We ran WC on ordered Cd0.5Zn0.5S0.5Se0.5 in P3m1 (+3.6% axial strain along [0001] at fixed cross-section) and found that its computed lowest direct band-gap energy E_dir is 0.361 eV. Measurements on Cd0.5Zn0.5S0.5Se0.5 (wurtzite, P63mc) find a band gap of 2.45 eV (film, 300 K, optical transmission).